At the LDA level, rhombohedral MgB2TiO6 in R-3, No. 148 shows a volume per atom of 9 Å^3/atom.
At the PET-OMAD-S (machine-learned potential) level, orthorhombic Hf2Ti3N5 in Immm, No. 71 (+1.5% biaxial strain in the (010) plane) shows an energy relative to the unstrained structure of 8.432 meV atom⁻¹ and an average in-plane stress (σxx + σyy)/2 (tensile > 0) of 8.427 GPa.
At the PBEsol level, cubic In4AsN3 in P-43m, No. 215 (+1.5% uniaxial strain along [001]) shows an energy relative to the unstrained structure of 0.806 meV atom⁻¹ and a uniaxial tensile stress (negative in compression) of 1.056 GPa.
According to PBE, B1 HfN has a single-crystal elastic constant C44 of 119.0 GPa, a Poisson's ratio (Hill) of 0.255, a polycrystalline longitudinal sound velocity of 5.937 km s⁻¹, a transverse wave speed cT in a polycrystalline solid of 3.406 km s⁻¹ and a Debye temperature (elastic) of 495.2 K. When HfN (Fm-3m) is measured, the C44 is 150 GPa (295 K, neutron scattering), the Poisson's ratio is 0.28 (sound velocity) and the Debye temperature is 291 K (NaCl type, 298 K, diffraction, X-ray Debye-Waller factors).
At the BLYP level, rhombohedral MgCdTe2 in R3m, No. 160 shows a wavenumber of the lowest-lying optical phonon at the Brillouin zone centre (negative if imaginary) of 42.86 cm-1.
At the MACE-MPA-0 (machine-learned potential) level, AuGaTe2 in P4/nmm (+1.5% biaxial strain in the (001) plane) shows an energy relative to the unstrained structure of 4.160 meV atom⁻¹ and an average in-plane stress (σxx + σyy)/2 (tensile > 0) of 1.698 GPa.
At the PBE+D3(BJ) level, hexagonal NbWSe4 in P-6m2, No. 187 shows a volume per atom of 20 Å^3/atom.
At the PBE level, rhombohedral BaTiO3 in R3m, No. 160 (-1.5% uniaxial strain along [0001]) shows a cell parameter a of 5.756 angstrom, a c of 6.991 angstrom, a crystallographic density Dx of 5.791 g/cm^3, a mean nearest-neighbour (NN) spacing of 2.061 angstrom, a shortest bond length from Ba to its first coordination sphere of 2.787 angstrom and a longest Ba–neighbour distance in the first coordination sphere of 2.940 angstrom. When unstrained BaTiO3 (phase not stated) is measured, the density is 5.9 g/cm³ (described as isotropic). When unstrained BaTiO3 (rhombohedral, R3m) is measured, a = 5.656, c = 6.951 Å (hexagonal axes).
According to r2SCAN, tetragonal PbCdS2 in I4/mcm, No. 140 (at 1.5 GPa) has a relative volume change of -2.417 %.
At the PET-OMat-S (machine-learned potential) level, PtCuGa6 in P-6m2 shows a single-crystal elastic constant C11 of 47.81 GPa, a single-crystal elastic constant C12 of 118.1 GPa, a single-crystal elastic constant C13 of 46.56 GPa, a single-crystal elastic constant C33 of 91.75 GPa and a single-crystal elastic constant C44 of 0.08 GPa.
At the PBE level, orthorhombic GeSi3O8 in Cmmm, No. 65 shows a calculated VBM–CBM gap of 3.6 eV.
According to LAK, rhombohedral AlBNSb in R3m, No. 160 (remark: doubtful: it includes the strain energy of another functional's geometry) has a formation energy from the elements of 0.1 eV per atom.
According to BLYP, B2 AuZn in Pm-3m, No. 221 has a volume per atom of 17 Å^3/atom. Experiment gives AuZn (Pm-3m) a volume of 16.23 Å³/atom (diffraction).
According to PBE, hexagonal NiFe in P-6m2, No. 187 (-1.6% uniaxial strain along [1-100]) has a DOS within ~0.2 eV of EF of 0.888 states/eV per atom, a mean Fermi speed of 3.264 10⁵ m/s, an electron spin polarization in an energy window around EF of -57.02 %, a largest atomic spin magnetic moment of 2.499 μ_B, an energy relative to the unstrained structure of 1.868 meV atom⁻¹ and a uniaxial tensile stress (negative in compression) of -2.888 GPa. In experiments on unstrained Fe0.5Ni0.5 (alloy, Fm-3m), the ordered moment is 2.6 μB (for Fe, neutron diffraction and magnetometry).
According to LDA, cubic YSn3 in Fm-3m, No. 225 has a volume per atom of 26 Å^3/atom.
According to PBEsol, cubic ScPb2TaO6 in Fm-3m, No. 225 has a calculated VBM–CBM gap of 2.5 eV.
At the MACE-MPA-0+D3(BJ) (machine-learned potential) level, rhombohedral Al2AsSb in R3m, No. 160 (+2.4% biaxial strain in the (10-10) plane) shows a volume per atom of 26 Å^3/atom.
At the PBEsol level, cubic TiNbRu2 in Fm-3m, No. 225 (at 5 GPa) shows a volume per atom of 15 Å^3/atom.
At the PBE+U level, triclinic KMnPO4 in P-1, No. 2 shows a largest atomic spin magnetic moment of 4.620 μ_B.
According to r2SCAN, rock salt SnSe in Fm-3m, No. 225 has a volume per atom of 27 Å^3/atom. Measurements on SnSe (Fm-3m) find a volume of 27.27 Å³/atom (diffraction).
According to PBE, cubic In4As3P in P-43m, No. 215 (+0.8% biaxial strain in the (001) plane) (remark: without LO-TO splitting) has an ω_max(Γ) of 277 cm-1.
According to HSE06, orthorhombic AlBN2 in Amm2, No. 38 (at 1 GPa) has a calculated direct gap Eg,dir of 4.049 eV.
At the PET-OMAD-S (machine-learned potential) level, orthorhombic HfSi2C3 in Cmc21, No. 36 shows a wavenumber of the lowest-lying optical phonon at the Brillouin zone centre (negative if imaginary) of 121.5 cm-1.
At the MACE-MPA-0 (machine-learned potential) level, InAl2As2Sb in Imm2 (-2% uniaxial strain along [001]) shows an energy relative to the unstrained structure of 1.486 meV atom⁻¹ and a uniaxial tensile stress (negative in compression) of -0.850 GPa.
According to PBEsol, trigonal K4Au6S5 in P31m, No. 157 has an electron effective mass of 0.58 m₀.
At the SCAN level, MgBi2O5 in Cmcm shows a DOS within ~0.4 eV of EF of 0.290 states/eV per atom.
According to PBEsol, rock salt LiH has a cell parameter a of 3.981 angstrom, a crystallographic density Dx of 0.837 g/cm^3, a mean nearest-neighbour (NN) spacing of 1.990 angstrom, a shortest bond length from H to its first coordination sphere of 1.990 angstrom and a longest H–neighbour distance in the first coordination sphere of 1.990 angstrom. When it is measured, a = 4.083 Å (298 K, X-ray diffraction) and the density is 0.78 g/cm³ (288 to 293 K).
At the r2SCAN level, full-Heusler TiCo2Sn shows an incompressibility of 172 GPa.
According to HSE06@PBE, cubic WMoO6 in Fm-3m, No. 225 (-2.4% biaxial strain in the (001) plane) has a calculated VBM–CBM gap of 1.5 eV.
At the PBE level, orthorhombic WCrSiN in Pmm2, No. 25 shows a formation energy from the elements of -0.1 eV per atom.
According to PET-MAD-S 1.6 (machine-learned potential), rhombohedral Al2PSb in R3m, No. 160 (+0.8% biaxial strain in the (0001) plane) has an energy relative to the unstrained structure of 1.226 meV atom⁻¹ and an average in-plane stress (σxx + σyy)/2 (tensile > 0) of 0.994 GPa.
According to PBE, rhombohedral InCu3O2 in R-3m, No. 166 has a volume per atom of 17 Å^3/atom.